* Ga6NiCa (space group No. 123): HSE06 formation enthalpy -0.38 eV atom⁻¹
* HfZr3Se6Te2 (space group P3m1), at 1.5 GPa: HSE06+D3(BJ) calculated energy band gap 0.00 eV
* MgZrGa6 (space group C2/m), C2/m order: r2SCAN+D3(BJ)-ATM (remark: doubtful: it includes the strain energy of another functional's geometry) formation enthalpy -0.26 eV atom⁻¹
* In4RhLa2Ge2 (space group No. 139): r2SCAN+D3(BJ)+SOC V/N 23.9 A^3/atom
* ZnNiSi6N6 (space group No. 225): PBEsol me* 0.67 m_e
* ScAg2O4 (space group I41/a), +1.5% uniaxial strain along [001], other dimensions held: r2SCAN average nearest-neighbor distance ⟨dNN⟩ 2.087 Å, minimum first-shell distance around O 2.066 Å, longest O bond length in the first coordination shell 2.374 Å
* RuRbS2 (space group No. 15), pressurized to 4.5 GPa: LDA (remark: doubtful: the average over energy may be far from the value at the Fermi level itself, and can even change the other way) N(E) within ~0.2 eV of EF 0.541 states/eV per atom
* La3CoAlS7 (space group P63), spins ferromagnetic: PBEsol total magnetic moment per atom 0.08 μB per atom
* C6H14N4O4Te2 (space group No. 2): r2SCAN+D3(BJ) V/N 11.7 A^3/atom
* Rb2CuCrCl6 (space group P-3m1), spins parallel: PBEsol largest local magnetic moment (spin contribution) 2.608 Bohr magnetons
* TaS (space group P63/mmc): HSEsol calculated energy band gap 0.00 eV
* KInO2 (space group R-3m): PBEsol formation enthalpy -1.38 eV atom⁻¹
* Pb3Hg2S5 (space group C2/m): HSE06 calculated energy band gap 0.90 eV
* Ti2PtNiSi2 (space group R3m), +1.2% uniaxial strain along [11-20]: SCAN+rVV10 V/N 15.4 A^3/atom
* C18H8N4O2 (space group C2/m), +2% uniaxial strain along [100]: SevenNet-0+D3(BJ) (machine-learned potential) V/N 9.4 A^3/atom [observed: unstrained C18H8N4O2 (C2/m): volume = 10.04 Å³/atom (296 K, diffraction)]
* CdZrO3 (space group R-3): MACE-MPA-0 (machine-learned potential) c44 27.16 GPa, νH 0.368, longitudinal wave velocity of the polycrystalline aggregate 5.541 km s⁻¹, speed of sound (shear waves, polycrystal) 2.534 km s⁻¹, elastic-constant Debye temperature TD 353.8 K